Simulation summary

With DFT (PBEsol), we obtain for orthorhombic LiGaAsCl (I212121, #24) ((010) biaxial strain, ε = +1%) a calculated E_gap of 1.12 eV.
Calculations on monoclinic ordered Ba0.5Sr0.5TiO3 (Pm, #6) with HSE03 yield a calculated E_gap of 3.36 eV. As measured, Ba0.5Sr0.5TiO3 (alloy, Pm-3m) has a band gap of 3.46 eV (film, optical absorption edge).
With PBE0@PBE, we obtain for rhombohedral KYF4 (potassium yttrium tetrafluoride) (R-3m, #166) a calculated E_gap of 10.24 eV.
With GW (G0W0@PBE), we obtain for antifluorite dilithium oxide ((001) biaxial strain, ε = +2.4%) a calculated E_gap of 7.07 eV. In the lab, unstrained Li2O (Fm-3m) shows a band gap of 8.0 eV.
Calculations on trigonal InGa4AlP6 (P3m1, #156) with PBE0@PBE yield a calculated E_gap of 2.39 eV.
With revPBE, we obtain for monoclinic ZrMoO5 (Pm, #6) ((010) biaxial strain, ε = +0.5%) a calculated E_gap of 0.85 eV.
Calculations on NaLiSbNbS6 (R3) (on the lattice of NaLiPNbS6) with DFT (PBE) yield a calculated E_gap of 0.65 eV.
With DFT (PBE), we obtain for trigonal Al3NP2 (P3m1, #156) ((0001) biaxial strain, ε = +3%) a calculated E_gap of 0.25 eV.
Calculations on orthorhombic ordered SnZr0.5Ti0.5O3 (Amm2, #38) with DFT (PBE) yield a calculated E_gap of 2.09 eV.
Calculations on WMoS2Se2 (P-6m2) with r2SCAN meta-GGA yield a calculated E_gap of 0.99 eV. Experimentally, WMoS2Se2 (alloy, P63/mmc) has an optical gap of 1.74 eV (nanostructure, UV-Vis absorbance).
Calculations on cubic calcium difluoride ([001] axis strained uniaxially by +1%) with r²SCAN+D3(BJ) yield a calculated E_gap of 8.00 eV. Measurements on unstrained CaF2 (fluorite, Fm-3m) find a band gap of 12.0 eV.
With HSE06 hybrid DFT, we obtain for monoclinic YSc2InN4 (P2/m, #10) (+3.6% (001) biaxial strain, out-of-plane dimension fixed) a calculated E_gap of 1.83 eV.
With PBE+D3, we obtain for Ga4AlP5 (I-4) a calculated E_gap of 1.68 eV.
Calculations on rhombohedral GaS (gallium monosulfide) (R-3m, #166) ((0001) biaxial strain, ε = +1.2%) with r²SCANh yield a calculated E_gap of 2.10 eV. Measurements on GaS (3-layer polytype, R-3m) find a band gap of 2.55 eV (film, room-temperature photoluminescence).
With HSE03, we obtain for tetragonal Y3In2GaN6 (P4mm, #99) a calculated E_gap of 1.07 eV.
With revPBE+D3(BJ), we obtain for monoclinic Si4GeCSn2 (Cm, #8) (+1.5% (001) biaxial strain, out-of-plane dimension fixed) a calculated E_gap of 0.00 eV.